Calculated properties

hexagonal WC by vdW-DF-cx → enthalpy of formation -0.3 eV atom⁻¹ [measured: formation enthalpy -9.67 kcal/mol (α, 298.15 K)]
sinoite (Si2ON2) by r²SCAN0 → enthalpy of formation -1.9 eV atom⁻¹ [measured: formation enthalpy -925 kJ/mol (sinoite, 298.15 K)]
MgCr2O4 (Fd-3m) by rVV10 → enthalpy of formation -2.4 eV atom⁻¹ [measured: formation enthalpy -1784 kJ/mol (298.15 K, assessed experimental thermochemistry)]
rhombohedral Bi2Te3 (R-3m) by PBE+D3 → enthalpy of formation -0.2 eV atom⁻¹ [measured: formation enthalpy -77.4 kJ/mol (298 K)]
delta-YH2 (Fm-3m) by HSEsol → enthalpy of formation -0.9 eV atom⁻¹ [measured: formation enthalpy -226 kJ/mol]
monoclinic TaPt3 (P21/m) by rVV10 → enthalpy of formation -0.7 eV atom⁻¹
cubic BeTe (F-43m) by r²SCAN+D3 → enthalpy of formation -0.4 eV atom⁻¹
orthorhombic CsTmZnTe3 (Cmcm) by DFT-LDA → enthalpy of formation -1.1 eV atom⁻¹
cubic GaV4S8 by r2SCAN meta-GGA → enthalpy of formation -1.1 eV atom⁻¹
ilmenite NiTiO3 (R-3) by MS2 → enthalpy of formation -2.4 eV atom⁻¹ [measured: formation enthalpy -1201 kJ/mol (298 K)]
BaMn2P2 (I4/mmm) by vdW-DF2 → enthalpy of formation -0.8 eV atom⁻¹
Rb5Li6B11O22 (C2) by DFT (PBEsol) → enthalpy of formation -2.4 eV atom⁻¹
beta-CdTeO3 by HSE06 hybrid DFT → enthalpy of formation -1.1 eV atom⁻¹ [measured: CdTeO3 (amorphous): formation enthalpy -618 kJ/mol]
HoCoO3 (Pnma) by HSEsol → enthalpy of formation -2.6 eV atom⁻¹
CdCr2S4 thiospinel by vdW-DF-cx → enthalpy of formation -0.7 eV atom⁻¹
cubic Bi12GeO20 (I23) by BLYP → enthalpy of formation -1.3 eV atom⁻¹
ZnCr2Se4 (Fd-3m) by HSE06+D3 (remark: D3 may have made this false) → enthalpy of formation -1.0 eV atom⁻¹
iseite (Mn2Mo3O8) by r²SCAN0 → enthalpy of formation -2.1 eV atom⁻¹
tetragonal SnF4 (I4/mmm) by BLYP → enthalpy of formation -2.3 eV atom⁻¹ [measured: formation enthalpy -1171 kJ/mol]
monoclinic ZrO2 by PBE+D3 → enthalpy of formation -3.5 eV atom⁻¹ [measured: formation enthalpy -1100.6 kJ/mol, or -3.8023 eV/atom (baddeleyite)]
orthorhombic Be2(BO3)(OH) (Pbca) by BLYP → enthalpy of formation -2.5 eV atom⁻¹
1T-ZrSe2 by vdW-DF3-opt2 → enthalpy of formation -1.4 eV atom⁻¹
orthorhombic BaV2O5(SeO3) (Pnma) by revTPSS → enthalpy of formation -2.1 eV atom⁻¹
CsCeCdSe3 (Cmcm) by PBE0 → enthalpy of formation -1.6 eV atom⁻¹